When a neutral silver vacancy defect (v_Ag) in AgCuS (Cmcm) (supercell size: 24 atoms) is calculated with HSE06, the computed largest E_g near the Fermi energy is 0.992 eV and the computed occupied-unoccupied gap is 0.000 eV. Experiment gives undoped AgCuS (room-temperature orthorhombic (beta), Cmc21) a band gap of 0.9 eV (optical diffuse reflectance).
When a (010)-oriented surface of Cd2Hg2STe3 (Cm) (9.0 Å thick film) is calculated with PBEsol, the surface energy per unit area is 0.20 J m⁻².
When Ca2Nb2SnGe (Cmcm) is calculated with PET-MAD-S 1.6 (machine-learned potential), the formation enthalpy is -0.43 eV atom⁻¹.
When Cu2SiTe3 (Imm2) is calculated with PBEsol, the computed bandgap is 0.00 eV.
We ran MS1 on a neutral N vacancy (next to 3 Mo, 2 Ta and 1 W) in TaWMo2N4 (C2) (24-atom cell, from the pure elements) (remark: doubtful: it includes the strain energy of another functional's geometry) and found that its formation enthalpy is 0.86 eV.
When lead incorporated on the gallium sublattice (Pb_Ga) in Zr4GaGe7 (C2) (on 1 of 4 sublattice sites) is calculated with HSE12, the average DOS within approximately ±0.4 eV of the Fermi level is 0.177 states/eV per atom.
When zinc incorporated on the niobium sublattice (Zn_Nb) in 1T-NbS2 (on 1 of 9 sublattice sites) is calculated with rev-vdW-DF2, the average DOS within approximately ±0.4 eV of the Fermi level is 0.446 states/eV per atom.
We ran LDA on a neutral magnesium vacancy defect (v_Mg) (site 3 of 3) in Mg3GaAlN4 (Cc) (supercell size: 36 atoms) (remark: doubtful: the moment doesn't fit the electron count, so bands are partly filled on this k-mesh) and found that its total spin moment m_s of the cell is 0.695 μ_B and its maximum site-projected spin moment is 0.190 μ_B.
When bromine incorporated on the oxygen sublattice (Br_O) in tetragonal rutile SnO2 (on 1 of 16 sublattice sites) is calculated with r2SCAN+D3(BJ)-ATM, the computed largest E_g near the Fermi energy is 1.028 eV and the computed occupied-unoccupied gap is 0.000 eV. Experiment gives undoped SnO2 (P42/mnm) a band gap of 3.6 eV (300 K, optical).
We ran r2SCAN on a neutral copper vacancy defect (v_Cu) (site 3 of 4) in Cu8In3Sn (P3m1) (supercell size: 36 atoms) and found that its average DOS within approximately ±0.4 eV of the Fermi level is 0.263 states/eV per atom.
We ran vdW-DF-C09 on a sheet of Bi2PoSe2 (R3m) (2 layers) (remark: doubtful) and found that its CBM depth below vacuum is 5.76 eV.
We ran r2SCAN+rVV10 on a sheet of InRhBr6 (C2) (2 layers) and found that its CBM depth below vacuum is 4.76 eV.